Computed values

Task: estimate the GFN1-xTB (tight binding) result for BiPbSbTe₄ [I4̄m2] (at 4 GPa).
Answer: atomic volume 29.7 Å3/atom

Task: estimate the DFT-PBE result for TiO2 [P42/nmc].
Answer: atomic volume 10.2 Å3/atom
When TiO2 (P42/mnm) is measured, the volume is 10.41 Å³/atom (diffraction).